revTPSS predicts that rhombohedral barium hexafluoroplatinate (BaPtF6) (space group R-3m) (remark: doubtful) has a hole effective mass (harmonic mean over directions) of 6.317 m_e. r2SCAN predicts that tetragonal zirconium silicate (ZrSiO4) (space group I4_1/amd) (+1% biaxial strain in the (110) plane) (remark: without LO-TO splitting) has a top zone-centre optical mode of 999 cm^-1. Experiment gives unstrained ZrSiO4 (zircon, tetragonal, I41/amd) a highest zone-centre phonon of 1008 cm⁻¹ (Raman spectroscopy). r2SCAN+SOC predicts that tetragonal Sc2RuCu2 (space group I4/mmm) has a cell volume per atom of 15.5 Å3/atom. r2SCAN gives orthorhombic ordered InAs0.25Sb0.75 (space group Pmm2) (+1% biaxial strain in the (001) plane) a unit-cell edge length a of 4.604 angstrom, a unit-cell parameter b of 9.228 angstrom, a unit-cell parameter c of 6.357 angstrom, a density of 5.530 g/cc, a nearest-neighbor distance averaged over all atoms of 2.756 angstrom and a shortest Sb nearest-neighbour distance of 2.827 angstrom. SOGGA gives tetragonal Hf3Ru2Co (space group P4/mmm) a mean density of states in a window of roughly ±0.2 eV centred on E_F of 0.538 states/eV per atom. HSE12s gives tetragonal ScZrTi2P2 (space group I4mm) a mean density of states in a window of roughly ±0.2 eV centred on E_F of 0.499 states/eV per atom. PET-OMat-S+D3(BJ) (machine-learned potential) predicts that monoclinic AuAlS2 (space group P2/c) has a shear modulus (VRH average) of 36.35 GPa, an E_VRH of 95.31 GPa, a Poisson's ratio (Voigt–Reuss–Hill average) of 0.311, a polycrystalline longitudinal sound velocity of 4.519 km/s, a v_t (polycrystal) of 2.366 km/s and an elastic Debye temperature θ_D of 298.4 K. vdW-DF-C09 gives tetragonal Ti5Ru3 (space group P4/mmm) a mean density of states in a window of roughly ±0.2 eV centred on E_F of 0.696 states/eV per atom. rSCAN gives tetragonal Cs2SnCl2Br2 (space group I4/mmm) (remark: doubtful: it includes the strain energy of another functional's geometry) an enthalpy of formation of -1.72 eV per atom. r2SCAN+D3(BJ)-ATM gives Ga2Al3N5 (space group R3m) a hole effective mass (harmonic mean over directions) of 0.591 m_e. PBEsol gives Rb2SCl4I2 (space group I4/mmm) a cell volume per atom of 30.4 Å3/atom. SevenNet-0 (machine-learned potential) gives LaAuPd2 (space group R3m) a lowest ω_opt(Γ) (< 0 if imaginary) of 41.55 cm^-1. Tersoff (force field) gives wurtzite SiGe (space group P63mc) (-1.2% biaxial strain in the (0001) plane) a cell volume per atom of 20.9 Å3/atom. r2SCAN gives monoclinic Y4S2TeSeH4 (space group C2/m) (on the lattice of La4S2TeSeH4) a static dielectric constant ε_0 of 38.0. SCAN gives L12 Au3Cu (+2% biaxial strain in the (110) plane, other dimensions held) (remark: doubtful: the k-mesh, or the interpolation on it, may be too coarse) a mean density of states in a window of roughly ±0.2 eV centred on E_F of 0.329 states/eV per atom and a ⟨v_F⟩ of 8.703 10⁵ m/s. PBEsol+SOC gives monoclinic Ag2CuZn (space group C2/m) a theoretical electronic band gap of 0.00 eV. PET-OMat-S (machine-learned potential) predicts that trigonal Sc3N2 (space group P-3m1) (+1.5% biaxial strain in the (0001) plane) has a cell volume per atom of 14.6 Å3/atom. r2SCAN+D3(BJ) predicts that cubic Ba2GaSbO6 (space group Fm-3m) (remark: without LO-TO splitting) has a top zone-centre optical mode of 732 cm^-1. r2SCAN predicts that AuZrPO5 (space group C2/c) has an electron band mass of 0.73 m_e. r2SCAN predicts that In3Al2N3As2 (space group R3m) (at 1.5 GPa) has a mean density of states in a window of roughly ±0.2 eV centred on E_F of 0.117 states/eV per atom. PBEsol gives orthorhombic cesium peroxide (CsO) (space group Cmce) (+0.75% uniaxial strain along [010]) a cell volume per atom of 25.3 Å3/atom. Measurements on unstrained CsO (Immm) find a volume of 26.11 Å³/atom (diffraction). HSE06 gives tetragonal Au2Ag3 (space group I4/mmm) (at 3 GPa) (remark: without LO-TO splitting) a top zone-centre optical mode of 151 cm^-1. r2SCAN predicts that tetragonal cesium calcium bromide (CsCaBr3) (space group P4/mbm) has a cell volume per atom of 37.0 Å3/atom. HSE06 gives ScS (space group P63/mmc) a mean density of states in a window of roughly ±0.4 eV centred on E_F of 0.424 states/eV per atom. r2SCAN predicts that trigonal Nb2Ru (space group P-3m1) (at 4 GPa) has a cell volume per atom of 16.1 Å3/atom. evGW0@PBEsol gives tetragonal potassium azide (space group I4/mcm) a theoretical electronic band gap of 7.45 eV. r2SCAN+D3(BJ)-ATM predicts that hexagonal RbSrCO3F (space group P-6m2) (+2% biaxial strain in the (10-10) plane) has a cell volume per atom of 16.9 Å3/atom. Experimentally, unstrained RbSrCO3F (P-6m2) has a volume of 16.65 Å³/atom (293 K, diffraction). evGW@r2SCAN predicts that trigonal ordered Sc0.5Ga0.5N (space group P-3m1) has a theoretical smallest valence-to-conduction band gap at the same k-point of 2.294 eV. MACE-MPA-0 (machine-learned potential) predicts that tetragonal MgYNO (space group P4/mmm) has a lowest ω_opt(Γ) (< 0 if imaginary) of -112.2 cm^-1. PET-OMat-S (machine-learned potential) gives rhombohedral In3Ga2Al2P7 (space group R3m) a cell volume per atom of 23.2 Å3/atom. HSE06 gives stishovite (silica) a theoretical smallest valence-to-conduction band gap at the same k-point of 7.646 eV. When it is measured, the optical gap is 8.75 eV (single crystal, 290 K, optical absorption threshold). PBEsol predicts that cubic Mo3Cr (space group Pm-3n) has a Poisson's ratio (Voigt–Reuss–Hill average) of 0.317, a polycrystalline longitudinal sound velocity of 6.643 km/s, a v_t (polycrystal) of 3.440 km/s and an elastic Debye temperature θ_D of 469.8 K.